{"compound": "hexagonal yttrium chloride", "space_group": "P6_3/mmc", "method": "r2SCAN+rVV10", "theoretical energy band gap [eV]": 3.70}
{"compound": "rhombohedral Ca6WMoO12", "space_group": "R3", "method": "r²SCAN", "theoretical energy band gap [eV]": 3.17}
{"compound": "orthorhombic AuTe2Br", "space_group": "Cmcm", "method": "r2SCAN+D4", "theoretical energy band gap [eV]": 0.00}
{"compound": "rhombohedral Tl2BaTe2", "space_group": "R-3m", "method": "DD-RSH-CAM with spin-orbit coupling", "theoretical energy band gap [eV]": 1.66}
{"compound": "NaLu2TaO4F4", "space_group": "I-4", "method": "DD-r2SCANH with spin-orbit coupling", "theoretical energy band gap [eV]": 8.90}
{"compound": "FeBe4Al", "space_group": "F-43m", "method": "r²SCAN", "theoretical energy band gap [eV]": 0.00}
{"compound": "rhombohedral BaHfSb2", "space_group": "R-3m", "method": "HSE06", "theoretical energy band gap [eV]": 0.00}
{"compound": "orthorhombic Cu2MoI2Cl3", "space_group": "Amm2", "method": "r2SCAN+rVV10", "theoretical energy band gap [eV]": 0.49}
{"compound": "monoclinic Na6(C2)(CN2)2", "space_group": "C2/m", "method": "HSE06", "theoretical energy band gap [eV]": 5.29}
{"compound": "orthorhombic Cu3PSeS3", "space_group": "Pmn2_1", "method": "r2SCAN+rVV10", "theoretical energy band gap [eV]": 1.12, "expt.": "band gap = 2.06 eV (photoelectrochemical analysis)"}
{"compound": "orthorhombic LaAgAu", "space_group": "Imm2", "method": "r²SCAN", "theoretical energy band gap [eV]": 0.00}
{"compound": "monoclinic LiAuI4", "space_group": "P2_1/c", "system": "start: r²SCAN", "method": "GW (G0W0 from r2SCAN)", "theoretical energy band gap [eV]": 1.38}